First-principles data

Compound & Space group & Functional & P-wave velocity [km/s] & Transverse sound velocity v$_{t}$ [km/s] & Debye temperature [K] & expt. \\
\hline
Cu & Fm-3m & AM05 & 5.15 & 2.56 & 373 & longitudinal speed of sound 4600 m/s, or 4.6 km/s (293 K), transverse speed of sound 2325 m/s (298 K, annealed), Debye temperature 315 K (fcc, mean value) \\
Co$_{2}$Al$_{5}$ & P6$_{3}$/mmc & revTPSS & 7.69 & 4.55 & 631 & Debye temperature 601 K (single crystal, calorimetric, relaxation calorimetry) \\
layered LiVO$_{2}$ & R$\bar{3}$m & vdW-DF2 & 7.22 & 4.12 & 637 & - \\
tistarite (dititanium trioxide) & - & MS2 & 8.75 & 4.52 & 691 & longitudinal speed of sound 8.535 km/s (α-Al2O3 type, 296 K, Hill average of single-crystal constants, ultrasonic pulse), transverse speed of sound 4.543 km/s (α-Al2O3 type, 296 K, Hill average of single-crystal constants, ultrasonic pulse), Debye temperature 674 K (calorimetric, specific heat) \\
alpha-caesium chloride & Pm$\bar{3}$m & optB86b-vdW & 2.96 & 1.72 & 175 & longitudinal speed of sound 2.839 km/s (CsCl structure, polycrystal, derived from elastic constants and density, VRH average), transverse speed of sound 1.585 km/s (CsCl structure, polycrystal, derived from elastic constants and density, VRH average), Debye temperature 166 K \\
half-Heusler ZrCoSb & F-43m & r2SCAN & 5.68 & 3.26 & 406 & longitudinal speed of sound 5.54 km/s (give or take 0.39, at room temperature, by ultrasonic pulse-echo, on a polycrystal), transverse speed of sound 3.144 km/s (half-Heusler, ceramic), Debye temperature 399 K (from elastic constants, from measured speeds of sound) \\
CaBi2 & Cmcm & r2SCAN+D3 & 2.89 & 1.55 & 164 & Debye temperature 157 K (orthorhombic ZrSi2 type, single crystal, calorimetric, low-temperature specific heat in 500 Oe) \\
hexagonal magnesium diboride & - & AM05 & 10.9 & 6.80 & 1029 & Debye temperature 750 K (AlB2 type, calorimetric, specific heat) \\